DFT results

monoclinic NiP₂; DFT (PBEsol); energy of formation -0.43 eV per atom [expt.: formation enthalpy = -129.3 kJ/mol (298 K, relative to white phosphorus)]
Co₃Al₂Si₃O₁₂ garnet; DFT (LDA); elastic constant C33 324 GPa; elastic constant C44 90.5 GPa; elastic constant C66 90.5 GPa
GdAlO₃ perovskite; r2SCAN+rVV10; spin moment of Gd 6.86 μB [expt.: ordered moment = 6.1 μB (for Gd, below 0.83 of the Néel temperature, neutron diffraction)]
LaAu (Pnma); vdW-DF3-opt2; volume 27.0 Å³ per atom
TlTiO(PO₄) (Pna2₁, no. 33); DFT (r2SCAN); lattice constant a 12.955 Å; lattice constant b 6.502 Å; lattice constant c 10.562 Å [expt.: a = 12.906, b = 6.468, c = 10.519 Å (293 K, diffraction, on the paper's own axes)]
wurtzite BeO; r2SCAN+D4; lattice constant a 2.683 Å; lattice constant c 4.358 Å [expt.: a = 2.69, c = 4.37 Å (hexagonal)]
TmFeO3 (Pnma); DFT (PBE); lattice constant a 5.611 Å; lattice constant b 7.604 Å; lattice constant c 5.217 Å [expt.: a = 5.576, b = 7.584, c = 5.251 Å (diffraction, on the paper's own axes)]
Na₂W₂O₇ (Cmce, no. 64); PBE0; volume 14.6 Å³ per atom [expt.: volume = 14.36 Å³/atom (diffraction)]
tetragonal WSi₂; revPBE+D3; energy of formation -0.58 eV per atom [expt.: formation enthalpy = -93.5 kJ/mol (298 K)]
monoclinic SrCrO₄; r2SCANh; calculated least direct gap 4.08 eV
Cs2Hg3I8 (Cm); B3LYP (remark: it relaxed far from the starting structure); energy of formation -0.81 eV per atom
tetragonal zircon BiVO₄ (I4₁/amd, no. 141); PBE+D3; elastic constant C33 268 GPa; elastic constant C44 35.1 GPa; elastic constant C66 8.7 GPa
antifluorite Na₂Se; vdW-DF3-opt2; lattice constant a 6.778 Å [expt.: a = 6.809 Å (diffraction)]
Ti₂InC (P6₃/mmc, no. 194); rev-vdW-DF2; lattice constant a 3.128 Å; lattice constant c 14.082 Å [expt.: a = 3.134, c = 14.077 Å (polycrystal, X-ray diffraction)]
PrRu₄P₁₂ (Im-3, no. 204); SCAN; volume 15.3 Å³ per atom
C15 YFe₂; optB86b-vdW; lattice constant a 7.182 Å [expt.: a = 7.355 Å (MgCu2 type)]
demicheleite-(Br) (BiSBr) (Pnma), on the r2SCAN+rVV10 structure; HSE06 with spin-orbit coupling; calculated least direct gap 2.11 eV [expt.: BiSBr (Pnma): smallest direct gap = 2.03 eV (film, photothermal deflection spectroscopy)]
Tl3TaS4 (I-43m); DFT (PBE); energy of formation -0.70 eV per atom
orthorhombic SiS2 (Ibam); rVV10; lattice constant a 5.475 Å; lattice constant b 9.491 Å; lattice constant c 5.599 Å [expt.: a = 5.564 Å (structure determination, on the paper's own axes)]
tetragonal Na₃PS₄; r2SCAN+rVV10; volume 20.8 Å³ per atom [expt.: volume = 21.44 Å³/atom (300 K, diffraction)]
AlSb; LAK; energy of formation -0.24 eV per atom [expt.: formation enthalpy = -0.26 eV/atom]
wurtzite ZnS (P63mc); rVV10; isotropic shear modulus 31.7 GPa; isotropic Young's modulus 82.7 GPa; isotropic Poisson's ratio 0.303; elastic constant C11 115 GPa; elastic constant C12 53.2 GPa; elastic constant C13 39.0 GPa [expt.: shear modulus = 33.3 GPa (single crystal), Young's modulus = 87.3 GPa (single crystal), Poisson's ratio = 0.31 (single crystal), C11 = 122 GPa (single crystal, ultrasonic), C12 = 59 GPa (single crystal, ultrasonic), C13 = 46 GPa (single crystal, ultrasonic)]
scheelite-type PbMoO₄; r2SCAN+rVV10; isotropic shear modulus 27.9 GPa; isotropic Young's modulus 74.9 GPa; isotropic Poisson's ratio 0.344; elastic constant C11 120 GPa; elastic constant C12 76.6 GPa; elastic constant C13 57.9 GPa [expt.: shear modulus = 25.05 GPa (298 K, Hill average from single-crystal elastic constants, ultrasonic pulse), Young's modulus = 66 GPa, Poisson's ratio = 0.342 (298 K, Hill average from single-crystal elastic constants, ultrasonic pulse), C11 = 109 GPa (ultrasound velocities), C12 = 63.2 GPa (experiment of Gabrielyan 1975), C13 = 50.7 GPa (single crystal, 293 K)]
Pd₂Al (Pnma, no. 62); rev-vdW-DF2; volume 14.5 Å³ per atom